Simulation summary

compound  symmetry  case  experiment  theory  remark  result
Hf2ZrMoSe8  C2/m  -  -  r²SCAN+rVV10  not the ground state  mean atomic volume 24.4 Å3/atom
rhombohedral cadmium selenide (CdSe)  R3m, No. 160  -  CdSe (P63mc): volume = 28.05 Å³/atom (diffraction)  HSE06  -  mean atomic volume 29.0 Å3/atom
WMoSi  Pmmn  -  -  WC  -  DOS near E$_F$ (about ±0.2 eV) 0.483 states/eV per atom
trigonal RaAs$_2$O$_6$  P$\bar{3}$1m, No. 162  -  -  LDA  doubtful: it includes the strain energy of another functional's geometry  formation energy -2.10 eV/atom
SnPbS4  P21/c  -  -  PBEsol  -  formation energy -0.27 eV/atom
ZrNiAl-type LaPdSn  -  [11$\bar{2}$0] axis strained uniaxially by +3%  -  PBEsol  without LO-TO splitting  highest-frequency Γ mode without LO–TO splitting 172 cm^-1
rhombohedral AcRhH$_6$  R$\bar{3}$m, No. 166  -  -  HSE06  -  mean atomic volume 10.0 Å3/atom
trigonal ZrMo$_3$S$_5$Te$_3$  P3m1, No. 156  -  -  r2SCAN  -  DOS near E$_F$ (about ±0.4 eV) 0.207 states/eV per atom; spin polarization near E$_F$ 24.74 %; largest on-site spin moment 0.340 μ_B
tetragonal BaCuZn$_3$  I4mm, No. 107  -  -  PBEsol  -  out-of-plane (c-axis) ρλ product 15.61 10⁻¹⁶ Ω m²
orthorhombic InGa$_4$P$_5$  Imm2, No. 44  -  -  LDA  -  calculated energy band gap 1.11 eV
monoclinic InGa$_2$SbAs$_2$  Cm, No. 8  -  -  r2SCAN  doubtful: the gap is so narrow that the bands may be inverted  effective mass of electrons 0.02 m_0
Na3TaSe2Po2  Fmm2  -  -  PBEsol  -  density 5.807 g/cm^3; average nearest-neighbour interatomic distance 2.733 Å; a 10.27 Å; b-axis lattice constant 11.51 Å; c-axis lattice parameter 7.992 Å; average distance from the Na site to its first coordination shell 3.215 Å
Cd5ZnSSe5  R3  +1% biaxial strain in the (0001) plane, other dimensions held  -  PET-OMAD-S (machine-learned potential)  without LO-TO splitting  highest-frequency Γ mode without LO–TO splitting 263 cm^-1
trigonal TiZrSSe$_3$  P3m1, No. 156  at the lattice parameters of TiPtSSe$_3$  -  rVV10  -  DOS near E$_F$ (about ±0.2 eV) 0.245 states/eV per atom
tetragonal CaAl$_2$Te$_4$  P4/nbm, No. 125  (001) in-plane biaxial strain of -0.5%  -  HSE06  -  calculated minimum vertical band gap 2.098 eV
cubic magnesium silicide  -  [111] axis strained uniaxially by +1%  unstrained Mg2Si (Fm-3m): volume = 21.34 Å³/atom (diffraction)  r2SCAN  -  mean atomic volume 21.3 Å3/atom
monoclinic CuAl$_2$Se$_3$I  Cm, No. 8  at 8 gigapascals  -  r²SCAN+D3(BJ)  -  mean high-frequency relative permittivity 6.257; n$_∞$ (orientational average) 2.501
trigonal Ca$_2$H$_3$Br  P$\bar{3}$m1, No. 164  -  -  PBEsol  doubtful: two programs disagree under PBEsol  birefringence (n$_e$ − n$_o$) -0.187
monoclinic barium triselenide (BaSe$_3$)  C2/m, No. 12  -  -  optB86b-vdW  doubtful  energy relative to the P$\bar{4}$21m phase 71.86 meV per atom
monoclinic Li$_2$CdSiSe$_2$STe  Cm, No. 8  -  -  r2SCAN  -  reciprocal of the direction-averaged inverse hole effective mass 1.127 m_0; maximum phonon frequency at Γ (simulation cell) 490.7 cm^-1; excess enthalpy over a mechanical mixture of Cm Li$_2$CdSiSe$_3$Te and Cm Li$_2$CdSiS$_3$Te -2.830 meV per atom
tetragonal Lu$_3$O$_4$Br  P4/mmm, No. 123  at the lattice parameters of La$_3$O$_4$Br  -  PBEsol  -  lowest zone-centre optic mode frequency (negative when imaginary) -60.51 cm^-1; mean high-frequency relative permittivity 4.237; n$_∞$ (orientational average) 2.058; birefringence (n$_e$ − n$_o$) -0.192
SrHOI  P63mc  -  -  LDA  -  reciprocal of the direction-averaged inverse hole effective mass 0.822 m_0
monoclinic LuPd  P2$_1$/m, No. 11  -  LuPd (Pm-3m): volume = 20.04 Å³/atom (diffraction)  r2SCAN  -  mean atomic volume 20.8 Å3/atom
tetragonal BaSrBiF  P4/nmm, No. 129  -  -  PET-MAD-S 1.6 (machine-learned potential)  -  elastic stiffness coefficient c$_{44}$ 12.21 GPa; Voigt-Reuss-Hill Poisson ratio ν$_{VRH}$ 0.296; longitudinal sound velocity v$_l$ (polycrystalline) 2.849 km s⁻¹; aggregate shear-wave velocity V$_S$ 1.535 km s⁻¹; Debye temperature derived from elastic moduli 159.3 K